First-principles data

Q: What does PBE give for cubic TaNbCo$_4$ (F$\bar{4}$3m, #216)?
A: The density of states within about 0.2 eV of the Fermi level is 1.524 states/eV per atom, the spin polarisation near the Fermi level is -12.45 % and the largest spin moment on one atom is 0.265 μB.

Task: estimate the PBEsol result for cubic Li$_2$AuSb (F$\bar{4}$3m, #216) (remark: without LO-TO splitting).
Answer: top optical phonon 318 cm⁻¹

Task: estimate the PBE+D3(BJ) result for cubic ZnTe (remark: without LO-TO splitting).
Answer: top optical phonon 185 cm⁻¹
Measurements on it find a highest zone-centre phonon of 176.8 cm⁻¹ (inelastic neutron scattering at room temperature).

Task: estimate the PBEsol result for tetragonal TaNb$_2$VO$_{10}$ (P$\bar{4}$, #81).
Answer: lattice constant a 6.841 Å, lattice constant c 4.053 Å, density 5.057 g/cm³, mean distance to the nearest neighbour 1.776 Å, shortest distance from V to its first shell of neighbours 1.719 Å and longest distance from V to its first shell of neighbours 1.719 Å